Computed values

When HgMnSSe (space group R3m, #160) is calculated with GGA-PBEsol, the formation energy is -0.38 eV/atom.
When α-F3Ga (keeping the AlF3 lattice) is calculated with GGA-PBEsol, the static dielectric constant is 6.6.
We ran PET-OMAD-S (machine-learned potential) on C2MoTiV (space group R3m, #160) and found that its bulk modulus is 229 GPa.
We ran GGA-PBEsol on O5SnW (space group Pmc21, #26) (uniaxial [001] strain of -1%) and found that its electron effective mass is 1.29 m_e.
When Ba3O9Ru2Zr (space group P4/mmm, #123) is calculated with GGA-PBEsol, the formation energy is -2.40 eV/atom.
We ran GGA-PBEsol on GeSi9 (space group I-4m2, #119) (ε = +1.6% along [100], all other strain components zero) and found that its calculated smallest direct gap is 0.302 eV.
We ran GGA-PBEsol on GeO4Sn (space group P21/c, #14) and found that its volume is 11.1 Å³/atom.
When N2TiZr (space group C2/m, #12) (uniaxial [001] strain of -1.5%) is calculated with GGA-PBEsol, the volume is 10.5 Å³/atom.
When Ba2O9SrTi3 (space group Pm, #6) (-1.2% (001) biaxial strain) is calculated with rigid-ion Morse (force field) (remark: doubtful), the energy relative to the unstrained cell is 2.692 meV/atom and the mean in-plane stress, positive in tension is -2.879 GPa.
We ran GW (G₀W₀@LDA) on Cs2HgTe (space group Fm-3m, #225) and found that its calculated band gap is 2.67 eV.
We ran HSEsol on SV (space group Cmcm, #63) (remark: doubtful: a missing or small moment may come from starting with too little spin, or none) and found that its calculated band gap is 0.00 eV.
When SnTe6TiW (space group Cm, #8) is calculated with GGA-PBE, the density is 6.993 g/cm³, the mean distance to the nearest neighbour is 2.790 Å, the lattice constant a is 15.56 Å, the lattice constant b is 3.738 Å, the lattice constant c is 9.525 Å and the β of the conventional cell is 107.0 °.
We ran GGA-PBEsol on Au3Ag2Sn (space group C2/m) (-1% biaxial strain in the (001) plane) and found that its volume is 17.7 Å³/atom.
As measured, unstrained InP (F-43m) has a volume of 25.41 Å³/atom (diffraction). We ran GFN1-xTB (tight binding) on InP (-1% (001) biaxial strain) and found that its volume is 26.5 Å³/atom.
We ran PET-OMat-S (machine-learned potential) on AsGaIn2P2 (space group P3m1, #156) and found that its formation energy is -0.25 eV/atom.
We ran GGA-PBE on As2Ga5P2Sb (space group R3m, #160) and found that its volume is 23.7 Å³/atom.
We ran GGA-PBEsol on a 2D sheet of SSn (uniaxial ε = +1.6% along the shortest lattice translation) (remark: doubtful: the k-points may have missed a band edge, or a crossing of bands) and found that its electron affinity is 3.27 eV.
We ran LDA on Se4SnV (space group P2/m, #10) (uniaxial [001] strain of +2.4%) and found that its calculated band gap is 0.00 eV.
When GeSi3W2 (space group Amm2, #38) (uniaxial [100] strain of +2%) is calculated with GGA-PBE, the volume is 14.3 Å³/atom.
We ran GGA-PBEsol on LiO3Ta (space group P4/mbm, #127) (remark: without LO-TO splitting) and found that its highest zone-center phonon is 898 cm-1.
When CoNiCu2 (space group P3m1) is calculated with PET-OMat-S (machine-learned potential) (remark: without LO-TO splitting), the highest zone-center phonon is 283 cm-1.
When Sr2RuZrO6 (space group P4/mmm) is calculated with MACE-MPA-0 (machine-learned potential), the lowest optical phonon at the zone centre (negative if imaginary) is -79.24 cm⁻¹.
We ran PET-OMat-S (machine-learned potential) on wurtzite MnN and found that its energy relative to the zinc blende structure is 104.2 meV/atom.
When a 2D sheet of MnTe is calculated with GGA-PBEsol, the magnetic moment is 0.73 μB/atom.
When N2TaW (space group Pmm2, #25) (-1.5% (001) biaxial strain) is calculated with r²SCAN, the density of states within about 0.4 eV of the Fermi level is 0.379 states/eV per atom, the energy relative to the unstrained cell is 12.48 meV/atom and the mean in-plane stress, positive in tension is -12.84 GPa.
When As2GeOSi (space group P21, #4) is calculated with HSE06@PBE, the calculated smallest direct gap is 1.803 eV.
We ran rigid-ion Morse (force field) on GeLi4O6Si (space group Cm, #8) (uniaxial [001] strain of -1.2%) and found that its energy relative to the unstrained cell is 0.502 meV/atom and its uniaxial stress, positive in tension is -1.268 GPa.
When a sheet of HfTiS2Se2 (+1.6% biaxial strain in its plane) is calculated with optB86b-vdW, the ionization potential is 5.88 eV.
In the lab, MgTe (P63mc) shows a = 4.54, c = 7.395 Å and a density of 3.85 g/cm³ (wurtzite). When wurtzite MgTe is calculated with GGA-PBE, the lattice constant a is 4.608 Å, the lattice constant c is 7.501 Å, the density is 3.658 g/cm³, the mean distance to the nearest neighbour is 2.817 Å, the shortest distance from Te to its first shell of neighbours is 2.817 Å and the longest distance from Te to its first shell of neighbours is 2.823 Å.
Experimentally, unstrained Bi2Te3 (R-3m) has a volume of 33.95 Å³/atom (diffraction). We ran PBE+D3(BJ) on Bi2Te3 (space group R-3m, #166) (+0.5% (0001) biaxial strain) and found that its volume is 33.6 Å³/atom.
When Hf3O8Zr (space group Pmm2, #25) ((100) plane strained biaxially by +2.4%, remaining dimensions unchanged) is calculated with GGA-PBE, the mean distance to the nearest neighbour is 2.066 Å, the shortest distance from Zr to its first shell of neighbours is 2.067 Å and the longest distance from Zr to its first shell of neighbours is 2.094 Å.
We ran SevenNet-l3i5 (machine-learned potential) on BiCdFSr (space group P4/nmm, #129) (remark: doubtful: it relaxed to a cell whose proportions differ from the given one's by over 8%; without LO-TO splitting) and found that its highest zone-center phonon is 219 cm-1.